Calculated properties

- RhLiZnGa (space group Pm): DFT-r2SCAN shortest distance from Rh to its first shell of neighbours 2.506 Å
- Au2InSn4 (space group R-3m): PET-OMAD-S (machine-learned potential) elastic constant C44 10.09 GPa, Poisson's ratio (Hill average) 0.447, longitudinal speed of sound in a polycrystal 2.727 km/s, transverse speed of sound in a polycrystal 0.847 km/s, elastic Debye temperature 98.03 K
- VPt3 (space group Pm-3m): MEAM (force field) volume 14.4 Å³ per atom; vs lab value: volume = 14.59 Å³/atom (diffraction)
- C2H5AsO2 (space group P1), at p = 4 GPa: DSH calculated smallest direct gap 7.020 eV
- Zr2CoNiSb2 (space group P-4m2): MACE-MPA-0 (machine-learned potential) bulk modulus 166 GPa
- Ag3SO4F (space group P-43m), -3.6% equibiaxial strain in (001): HLE17 electron effective mass 0.51 electron masses
- L12 PdCu3, under uniaxial strain of -2% in the [111] direction: DFT-PBEsol calculated band gap 0.00 eV; vs lab value: unstrained PdCu3 (Fm-3m): band gap = 0 eV (a metal, no gap)
- ScIr2Ga (space group Fm-3m): MS2 calculated band gap 0.00 eV
- FeCo4Cu8 (space group C2/m), at p = 8 GPa: HISS calculated band gap 0.00 eV
- Ga2TeSe (space group P63mc), +1.6% biaxial strain in the (0001) plane, other dimensions held: HSE06@PBE calculated band gap 0.79 eV; vs lab value: GaTe0.5Se0.5 (alloy, monoclinic, C2/m): band gap = 1.8 eV (nanostructure, photoluminescence)
- gamma′-trinickel aluminide (space group Pm-3m): AM05 calculated band gap 0.00 eV; vs lab value: band gap = 0 eV (Cu3Au type, a metal, no gap)
- Fe2GaC (space group P-6m2): SOGGA (remark: doubtful: it includes the strain energy of another functional's geometry) formation energy -0.13 eV per atom
- CsCuF6 (space group R-3): B1WC calculated smallest direct gap 2.522 eV
- Fe3Cd (space group Pm-3n): PET-OMat-S (machine-learned potential) formation energy 0.37 eV per atom
- TiW3C2N2 (space group P3m1): DFT-r2SCAN formation energy -0.42 eV per atom
- Li2CN2 (space group I4/mmm): GW (G₀W₀@PBEsol) calculated band gap 5.94 eV
- C8H6N2O2S4 (space group P-1): r²SCAN+D3(BJ) electron effective mass 0.99 electron masses
- TaMo3Se6Te2 (space group P3m1): rev-vdW-DF2 formation energy -0.56 eV per atom
- cadmium iron oxide (space group Imma): DFT (LDA) calculated band gap 0.00 eV; vs lab value: CdFe2O4 (Fd-3m): band gap = 2.3 eV (n-type)
- PtNi (space group R-3m): PBEsol+DMFT calculated band gap 0.00 eV; vs lab value: Pt0.5Ni0.5 (alloy, disordered fcc, Fm-3m): band gap = 0 eV (a metal, no gap)
- ScTiPd6 (space group P4/mmm), +1% biaxial strain in the (001) plane: DFT-PBEsol (remark: doubtful) density of states within about 0.2 eV of the Fermi level 0.517 states/eV per atom
- Co2NiIn3 (space group P4/mmm): DFT-PBEsol volume 14.7 Å³ per atom
- C3F6 (space group P-1), at 1 GPa: r²SCAN+D4 volume 11.4 Å³ per atom
- MAX-phase Mo2GaC, under uniaxial strain of +0.75% in the [11-20] direction: PET-MAD-S 1.6 (machine-learned potential) volume 13.3 Å³ per atom
- Ru4AuGa5 (space group P4/mmm): r²SCAN+SOC formation energy -0.29 eV per atom
- aluminium: OFR2 density of states within about 0.2 eV of the Fermi level 0.394 states/eV per atom, mean Fermi velocity 14.13 10⁵ m/s, energy relative to the Pm-3n structure -91.44 meV/atom
- CsRbPb2Br6 (space group P4/mmm), shear strain of +1.2% between the [110] and [001] directions: DFT-HSE06 mean distance to the nearest neighbour 3.217 Å, shortest distance from Cs to its first shell of neighbours 4.204 Å, longest distance from Cs to its first shell of neighbours 4.243 Å
- YCuF6 (space group R-3): DFT-r2SCAN lattice constant a 5.131 Å, lattice constant c 14.23 Å, density 4.091 g/cm³, mean distance to the nearest neighbour 1.923 Å
- MgCu2GeSe4 (space group I-4), constrained to the MgCu2SnSe4 lattice: DFT-r2SCAN mean distance to the nearest neighbour 2.473 Å, mean distance from the Ge site to its 4 nearest neighbours 2.446 Å
- Sr2HfTiO6 (space group P4/mmm), at p = 2.5 GPa: DFT-PBEsol volume 12.7 Å³ per atom
- Ge3Pb8C (space group P3m1): DFT (LDA) density of states within about 0.4 eV of the Fermi level 0.320 states/eV per atom
- TiRuIr2 (space group P4/mmm): DFT-r2SCAN density 15.53 g/cm³, mean distance to the nearest neighbour 2.720 Å, lattice constant a 3.854 Å, lattice constant c 3.838 Å, mean distance from the Ti site to its 12 nearest neighbours 2.722 Å